Computed values

With DFT (PBEsol), we obtain for Pt_Ga in FeCo2Ga [Fm-3m, #225] (1-in-8 replacement) a DOS near E_F (about ±0.4 eV) of 0.551 states/eV per atom, a spin polarization around the Fermi energy of -14.61 %, a net spin magnetic moment per cell of 39.68 μB and a highest spin magnetic moment among all atomic sites of 2.752 μB.
With MACE-MPA-0 (machine-learned potential), we obtain for Ca2Au2Cu [Immm, #71] a compression modulus of 54 GPa.
With SevenNet-l3i5 (machine-learned potential), we obtain for Co4Cu [I4/m] (remark: without LO-TO splitting) a maximum zone-center phonon frequency (no LO-TO splitting) of 235 cm⁻¹.
With HISS, we obtain for a sheet of HfSn2Se6 [R-3] (2 layers) a calculated electronic band gap of 1.44 eV.
Calculations on a Pd7CuP2(100) slab [I4/mmm, #139] (7.8 Å slab) with r²SCAN+SOC yield a work function of 4.67 eV.
With MS-PBEl, we obtain for the (001) surface of UPO4Cl [Cmcm] (7.0 Å film) a VBM depth below vacuum of 4.93 eV.
Calculations on a RuRh2Ga3(10-10) slab [P-3m1, #164] (3.7 Å slab) with DFT (PBEsol) yield a work function of 4.83 eV.
Experiment gives Pb2CdO2Cl2 (C2/m) a = 12.392, b = 3.804, c = 7.658 Å (on the paper's own axes). With r²SCAN+rVV10, we obtain for Pb2CdO2Cl2 [C2/m, #12] a lattice parameter a of 12.29 angstrom, a lattice parameter b of 3.808 angstrom, a unit cell dimension c of 7.676 angstrom, a mass density of 6.984 g cm⁻³, a mean NN distance of 2.359 angstrom and a mean interatomic distance between chlorine and its 2 nearest neighbouring atoms of 2.731 angstrom.